Simulation summary

trigonal BaCdO2 [No. 152] by optPBE-vdW => electron effective mass 0.42 electron masses
hexagonal Ti4AlSnC2 [No. 187] by DFT (PBEsol) => phonon-limited resistivity at 300 K 14.7 μΩ cm
monoclinic KRbTl2O2 [No. 8] by hybrid DFT (HSE06) => computed smallest direct gap 2.508 eV, hole mass (harmonic mean over directions) 1.539 m_e, shear modulus (Hill average) 11.87 GPa, Young's modulus (Hill average) 29.87 GPa, Poisson's ratio (Hill average) 0.258, longitudinal speed of sound in a polycrystal 2.421 km/s
tetragonal PtLi2Cu4 [No. 139] by DFT (PBEsol) => lowest optical phonon at the zone centre (negative if imaginary) 59.92 cm⁻¹, resistivity from phonons at 300 K (in the basal plane) 7.034 μΩ cm, resistivity from phonons at 300 K (along c) 7.218 μΩ cm, electron-phonon coupling constant λ 0.213, electrons' mean free path at 300 K 17.72 nm
D019 WCo3, -3% biaxial strain in the (0001) plane, other dimensions held by hybrid DFT (HSE06) (remark: doubtful) => lowest optical phonon at the zone centre (negative if imaginary) 121.3 cm⁻¹
monoclinic Ga2BiSbSe4Te2 [No. 8] by DFT (r2SCAN) => density of states within about 0.2 eV of the Fermi level 0.032 states/eV per atom
tetragonal YFe2Ga2C [No. 123], -3% biaxial strain in the (001) plane by hybrid DFT (HSE06) => volume 12.8 Å³ per atom
hexagonal gallium monosulfide, -0.75% uniaxial strain along [0001] by r²SCAN+D3(BJ) => computed band gap 1.89 eV; vs experiment: unstrained GaS (beta, hexagonal layered, P63/mmc): band gap 2.62 eV (single crystal, 10 K, optical transmission)
HfTaGaC [P-3m1] by SCAN => density of states within about 0.2 eV of the Fermi level 0.277 states/eV per atom
MgGa2PbN4 [I-42m] by DFT (LDA) (remark: doubtful: it includes the strain energy of another functional's geometry) => formation energy -0.40 eV per atom
Sc3Ag2Zn [P4/mmm] by DFT (r2SCAN) => lowest optical phonon at the zone centre (negative if imaginary) 79.05 cm⁻¹
tetragonal Hf2PbAs3 [No. 115] by HISS => computed band gap 0.00 eV
SnSTe [I212121], -2% uniaxial strain along [100] by DFT (r2SCAN) => energy relative to the unstrained cell 0.776 meV/atom, uniaxial stress, positive in tension -0.349 GPa
rhombohedral Cd5S2SeTe2 [No. 160] by hybrid DFT (HSE06) => formation energy -0.67 eV per atom
trigonal B3PSb2 [No. 156] by PET-OMat-S+D3(BJ) (machine-learned potential) (remark: without LO-TO splitting) => highest zone-center phonon 743 cm⁻¹
Sc2InAlN4 [R-3m] by HLE17 => hole mass (harmonic mean over directions) 0.721 m_e
rhombohedral In3GaSe3S [No. 160] by PBE0 => computed band gap 1.88 eV
chalcostibite copper antimony disulphide, +1.5% uniaxial strain along [100] by DD-r²SCANH => computed smallest direct gap 1.468 eV; vs experiment: unstrained CuSbS2 (Pnma): smallest direct gap 1.45 eV (powder, diffuse reflectance)
Cd4BeSeTe4 [I-4m2] by DFT (r2SCAN) => volume 31.2 Å³ per atom
cubic gallium(III) antimonide, +0.8% biaxial strain in the (111) plane by PET-OMat-S (machine-learned potential) => energy relative to the unstrained cell 1.261 meV/atom, mean in-plane stress, positive in tension 0.824 GPa
tetragonal Ti4CN2 [No. 119] by DFT (PBEsol) => bulk modulus 241 GPa
monoclinic K2Lu4TaNbO12 [No. 8] by DFT (PBEsol) (remark: doubtful) => electron effective mass 2.57 electron masses
SnSi3S4Te4 [P1] by r²SCAN+D3(BJ) => electron effective mass 1.00 electron masses
alpha-PbO2-type GeO2 [Pbcn] by HSE06+BSE => refractive index at 589 nm with excitons 2.005; vs experiment: GeO2 (amorphous): refractive index 1.608 (at 589 nm, 293 K)
tetragonal AlCo2Ni [No. 123] by MACE-MPA-0 (machine-learned potential) (remark: without LO-TO splitting) => highest zone-center phonon 311 cm⁻¹
hexagonal Mg3ZnO4 [No. 187] by vdW-DF-cx => volume 11.5 Å³ per atom
GeAsSe [Pnna] by rVV10 (remark: without LO-TO splitting) => highest zone-center phonon 295 cm⁻¹
orthorhombic CaGe [No. 63], -3% biaxial strain in the (001) plane by DFT (r2SCAN) => lattice constant a 4.419 Å, lattice constant b 10.45 Å, lattice constant c 4.076 Å, density 3.977 g/cm³, mean distance to the nearest neighbour 2.796 Å, shortest distance from Ge to its first shell of neighbours 2.583 Å; vs experiment: CaGe (Cmcm): a = 4.57, b = 10.832, c = 3.998 Å (single crystal, 200 K, single-crystal X-ray diffraction, on the paper's own axes)
hexagonal Cd2PdCuP2 [No. 187] by AM05 => density of states within about 0.2 eV of the Fermi level 0.401 states/eV per atom
Ag2CuSbS4 [I-42m] by hybrid DFT (HSE06) (remark: without LO-TO splitting) => highest zone-center phonon 353 cm⁻¹
monoclinic VSn2Se4Te2 [No. 12] by r²SCAN+rVV10 (remark: not the ground state) => volume 25.9 Å³ per atom
TaZr3Ti2N6 [P-3m1] by DFT (PBEsol) => elastic constant C33 462.4 GPa, elastic constant C44 208.4 GPa, Poisson's ratio (Hill average) 0.255, longitudinal speed of sound in a polycrystal 7.902 km/s, transverse speed of sound in a polycrystal 4.531 km/s, elastic Debye temperature 679.4 K